Computed values

r2SCAN run on Li2CaCrC2H2 (space group Cmcm) finished: atomic volume = 11.6 A^3/atom
r2SCAN run on Pa2InSb (space group I4/mmm) finished: atomic volume = 26.1 A^3/atom
r2SCAN run on Nb11Tc7O52 (space group P3) finished: atomic volume = 17.4 A^3/atom
r2SCAN run on Tl2MoO6 (space group Pbca) finished: atomic volume = 13.3 A^3/atom
r2SCAN run on Ge3WN6 (space group P3m1) finished: atomic volume = 11.8 A^3/atom
r2SCAN+rVV10 run on Cu2HfRuS5 (space group P21/c) finished: atomic volume = 17.8 A^3/atom
r2SCAN run on V5Ni (space group Cmmm) finished: atomic volume = 12.8 A^3/atom
HSE06 run on Sr3La2Sb4 (space group Pc) finished: atomic volume = 35.2 A^3/atom
r2SCAN+rVV10 run on Zn3ZrS5 (space group P3m1), NSP calculation finished: atomic volume = 20.5 A^3/atom
r2SCAN+rVV10 run on BiSc2Se5 (space group C2/m) finished: atomic volume = 26.2 A^3/atom
r2SCAN run on CuInSnGeAs4 (space group I-4) finished: atomic volume = 24.9 A^3/atom
r2SCAN run on Ta2CuB2 (space group C2/m) finished: atomic volume = 11.3 A^3/atom
r2SCAN run on AuAlSi2 (space group C2/m) finished: atomic volume = 18.9 A^3/atom
r2SCAN+rVV10 run on Bi2CuInO6 (space group P1) finished: atomic volume = 13.1 A^3/atom
r2SCAN+rVV10 run on Al2Se3 (aluminum selenide) (space group Cmce), NSP calculation finished: atomic volume = 26.5 A^3/atom [lab value: Al2Se3 (Cc): volume 24.63 Å³/atom (diffraction)]
r2SCAN+rVV10 run on TiCu4As2P2 (space group P3m1) finished: atomic volume = 15.3 A^3/atom
r2SCAN run on hexagonal Mn3Sn (space group P63/mmc) finished: atomic volume = 16.5 A^3/atom [lab value: volume 15.77 Å³/atom (diffraction)]
r2SCAN+rVV10 run on LiYZrON2 (space group P3m1) finished: atomic volume = 12.3 A^3/atom
r2SCAN+U run on Sr4NiO5 (space group Pmmm) finished: atomic volume = 15.4 A^3/atom
r2SCAN+rVV10 run on Ni3BiN (space group P3) finished: atomic volume = 14.5 A^3/atom
r2SCAN run on Ir5Bi (space group P-3) finished: atomic volume = 18.2 A^3/atom
r2SCAN+rVV10 run on Ag3GaI4 (space group P1) finished: atomic volume = 32.4 A^3/atom
r2SCAN+rVV10 run on GeV2Se5 (space group R-3m) finished: atomic volume = 21.7 A^3/atom
r2SCAN run on MnCoGa (space group I-4m2) finished: atomic volume = 14.4 A^3/atom